Computed values

1. As (Imma): r2SCAN+D3(BJ) atomic volume 21.2 Å³ per atom [measured: As (R-3m): volume 21.52 Å³/atom (299 K, diffraction)]
2. orthorhombic Nb3GaN (Cmcm), -0.8% biaxial strain parallel to (001): MACE-MPA-0 (machine-learned potential) atomic volume 14.3 Å³ per atom
3. tetragonal carbon diselenide (CSe2) (P42/mnm), at 3 GPa, starting from the P42/mnm structure: HSE06+D3 atomic volume 24.8 Å³ per atom
4. orthorhombic TiPtO4 (Cmmm): rev-vdW-DF2 atomic volume 10.8 Å³ per atom
5. tetragonal Sn13C (I-4m2): DFT (PBEsol) atomic volume 31.6 Å³ per atom
6. cubic MnIrCuZn (F-43m): PET-OMat-S (machine-learned potential) (remark: not the ground state) atomic volume 13.6 Å³ per atom
7. Mo2WSi3C6 (P3m1): PET-OMat-S (machine-learned potential) atomic volume 11.6 Å³ per atom
8. Sn2GeSe6 (R-3): vdW-DF-C09 atomic volume 24.4 Å³ per atom